When SiO2 (P3221) at ambient pressure is measured, the volume is 12.56 Å³/atom (298 K, diffraction). SiO2 (silicon(IV) oxide) (Ama2) (at 8 GPa) was studied in non-SCC DFTB (tight binding), where its cell volume per atom equals 11.3 Å³ per atom.

Within r2SCAN, BaAu2BiSb (barium gold bismuth antimonide) (P2_1/m) is found to have a formation energy from the elements of -0.66 eV per atom.

the Hf-Sc-Bi compound Hf3ScBi2 (P-4m2) was studied in GAM, where its cell volume per atom equals 24.3 Å³ per atom.

Within HSE06, K2NaUCl6 (potassium sodium uranium chloride) (Fm-3m) (remark: doubtful: it includes the strain energy of another functional's geometry) is found to have a formation energy from the elements of -2.12 eV per atom.

the Co-Au-Sn compound Co3Au3Sn2 (Pm) was studied in HSE06, where its calculated band-gap energy equals 0.00 eV.

Within r2SCAN+D3(BJ), InGa7Te2Se6 (P3m1) (at 4 GPa) is found to have a relative volume variation of -9.335 %.

Cr2NbWN4 (chromium niobium tungsten nitride) (P3m1) was studied in MN15-L, where its DOS near EF (about ±0.2 eV) equals 0.357 states/eV per atom.

the Ni-Co-Cu-Bi compound Ni5CoCu4Bi2 (Cm) was studied in MACE-MPA-0 (machine-learned potential), where its cell volume per atom equals 14.0 Å³ per atom.

CrIrTe (chromium iridium telluride) (Cmcm) (at 4 GPa) was studied in LDA, where its DOS near EF (about ±0.2 eV) equals 0.406 states/eV per atom.

Y5AgSe8 (I-4) was studied in SCAN0, where its cell volume per atom equals 23.4 Å³ per atom.

Within PBEsol, PdSi2 (C2/m) is found to have a Debye temperature derived from elastic moduli of 415.1 K.

C16H6F4N2O2 (P2_1/c) was studied in HSE06+D3(BJ), where its calculated band-gap energy equals 1.69 eV.